First-principles data

We ran r2SCAN+rVV10 on Bi₃Te (Pmm2) and found that its E_form is -0.03 eV atom⁻¹.
When CrRu₁₅GaGe₁₅ (R3) is calculated with r2SCANh, the E_form is -0.35 eV atom⁻¹.
We ran r2SCAN meta-GGA on a (1 0 0)-oriented surface of Ti₇NbN₈ (Fm3̄m) (remark: on the TiN side of (100), O next to Ti, H to N) and found that its r2SCAN dissociative adsorption energy of H₂O (adjacent fragments) is -0.67 eV.
When CaH₃IO₆ (R3) is calculated with r2SCAN+rVV10, the volume is 11.4 Å³ per atom.
When cubic rubidium selenide is calculated with r2SCAN meta-GGA, the dE_g/dT near 300 K (fixed lattice, r2SCAN phonons) is -0.916 meV/K.
We ran HSE06 hybrid DFT on Cs3NbS4 (Pnma) and found that its total magnetic moment per atom is 0.00 μB per atom.
When MgZnSiO₄ (Imma) is calculated with r2SCAN meta-GGA, the volume is 9.8 Å³ per atom.
We ran r2SCAN+rVV10 on Zn(OH)Cl (P6₃mc) and found that its E_form is -1.36 eV atom⁻¹.
When the (310) surface of ScCuAl2 (Fm-3m) is calculated with r2SCAN meta-GGA, the E_surf is 0.80 J/m2.
We ran r2SCAN meta-GGA on a (101̄0)-oriented surface of Hf₂Ru₅Ga₂ (P3̄m1) and found that its E_vac − EF is 4.05 eV.
We ran r2SCAN+rVV10 on CdAl2SnN4 (Pc) and found that its volume is 12.6 Å³ per atom.
When Rb₂BaSc₉Hf₆N₁₈ (P3̄1m) is calculated with r2SCAN meta-GGA, the E_form is -1.88 eV atom⁻¹.
When Zn₂ScTi₂TaO₁₀ (Pbcm) is calculated with r2SCAN meta-GGA, the E_form is -2.93 eV atom⁻¹.
We ran r2SCAN meta-GGA on Nb₉C₆Sb₂ (Cm) and found that its E_form is -0.51 eV atom⁻¹.
When Lu₂Sc₂C₃ (I2₁3) is calculated with r2SCAN+rVV10, the volume is 14.5 Å³ per atom.
We ran rev-vdW-DF2 on Cs₃Li₂GeAsP₂ (Cm) and found that its calculated Eg is 1.03 eV.
We ran a fit to the RPA's screening (on r2SCAN's bands) on ordered Ba₂.₅Sr₀.₅MgSi₂O₈ (P2/c) and found that its inverse screening radius is 1.39 Å⁻¹.
When copper(I) tetrabromoaluminate (Pna2₁) is calculated with r2SCAN+rVV10, the volume is 27.9 Å³ per atom. Experiment gives CuAlBr4 (P-42c) a volume of 29.04 Å³/atom (293 K, diffraction).
We ran NEVPT2 on Zn₂AsI (I4̄2d) and found that its ligand-field excitation energy to the ⁴T_1(F) state of cobalt(II) is 0.61 eV and its d–d excitation energy to the ⁴T_1(P) state of Co(II) is 2.22 eV.
We ran r2SCAN meta-GGA on Ta₅B₂C₄ (P6̄m2) and found that its area-averaged γ of the equilibrium crystal shape (ECS) is 2.49 J/m2, its area fraction of the dominant facet family in the Wulff shape is 45 %, its flatness of the Wulff construction is 1, its particle elongation (Gibbs–Wulff construction) is 1.18, its sphericity of the Wulff shape is 0.95 and its formation energy of a 5 nm nanoparticle is -0.484 eV atom⁻¹.
When CsZr3CoAs2S2 (R-3m) is calculated with r2SCAN meta-GGA, the elastic shear modulus is 48 GPa and the Young's modulus is 122 GPa.
We ran r2SCAN meta-GGA on K₈Tl₃MgNbO₃F₁₂ (I4mm) and found that its ion-clamped dielectric constant (r²SCAN) is 2.67.
When Fe3B2 (P4/mbm) is calculated with r2SCAN meta-GGA, the volume is 8.8 Å³ per atom.
We ran r2SCAN with the RPA's correction on HfNi₃ (I4/mmm) and found that its mean formation energy of a set of vacancies (RPA-corrected) is 1.77 eV.
When BaPaWN4 (P4/nmm) is calculated with r2SCAN+rVV10, the total magnetic moment per atom is 0.00 μB per atom.
We ran RPBE on a (0 0 1)-oriented surface of Ta₁₂W₄InSe₇ (P4mm) (slab: large) (remark: relaxed again to a c axis 8% longer than its try's) and found that its ΔE_H (RPBE) is 0.11 eV, its ΔE_N (RPBE) is -1.40 eV and its RPBE adsorption energy of H relative to that of N is 1.51 eV.
When Sc₂CuGe (Amm2) is calculated with r2SCAN meta-GGA, the total magnetic moment per atom is 0.00 μB per atom.
We ran HSE06 hybrid DFT on 2H-SiC (P63mc) and found that its electron Fermi-surface complexity factor calculated with the HSE06 hybrid functional is 2.1, its HSE06 electron effective mass along the lightest direction is 0.25 m_0, its effective mass m* of electrons along the axis of largest mass from the HSE06 hybrid functional is 0.42 m_0, its assured Nv*K* for electrons (HSE06) is 2.1 and its assured HSE06 electron DOS effective mass is 0.56 m_0.
When a (0 6 1)-oriented surface of Fe₂GaB₂ (Cmmm) is calculated with r2SCAN meta-GGA, the E_vac − EF is 4.74 eV.
When CaPdPb2 (Cmcm) is calculated with r2SCAN meta-GGA, the total magnetic moment per atom is 0.00 μB per atom.
When BiMg2SbAs2Br4 (R3m) is calculated with HSE06+D3, the calculated smallest valence-to-conduction band separation at the same k-point is 1.71 eV, the calculated electronic band gap Eg with SOC included is 1.05 eV, the ρ_calc is 5.15 g cm⁻³ and the energy above the lowest-energy combination of other phases is 84 meV per atom.
When Ti₆NbV₇S₂₆ (P3̄) is calculated with HSE06 hybrid DFT, the calculated Eg is 0.00 eV.